Computed values

Within PBEsol, MgTiO3 (C2/m) is found to have a transverse elastic wave velocity in the polycrystal of 4.028 km s⁻¹ and a Debye temperature Θ_D from the average sound velocity of 593.6 K. When MgTiO3 (R-3) is measured, the Debye temperature is 687 K (from elastic constants, from the density and sound velocities measured by Liebermann). When MgTiO3 (ilmenite structure, R-3) is measured, the transverse speed of sound is 4.49 km/s (polycrystal). Au2InCuSb2 (R3m) was studied in HSE06, where its mean atomic volume equals 23 A^3/atom. Within LDA, ScNi4Au (F-43m) is found to have a calculated energy band gap of 0.0 eV. Fe4Ir (I4/m) (uniaxially strained by +2% along [110]) was studied in HSE06, where its calculated energy band gap equals 0.0 eV. RuPdGa2 (P4/mmm) was studied in r²SCAN (remark: doubtful), where its Fermi velocity averaged over the Fermi surface equals 5.679 10⁵ m/s. CdZn2STe2 (C222) was studied in PET-OMAD-S (machine-learned potential) (remark: without LO-TO splitting), where its top zone-centre optical mode equals 245 cm^-1. Al2B4AsP5 (Cm) was studied in r2SCAN+rVV10, where its direction-averaged hole mass m_h (harmonic mean) equals 0.348 m_e and its mixing enthalpy with respect to P3m1 AlB2As3 and P3m1 AlB2P3 equals -0.483 meV per atom. TiSnS2Te2 (P3m1) was studied in HSE06+D3(BJ), where its density of states within about 0.2 eV of the Fermi energy equals 0.175 states/eV per atom.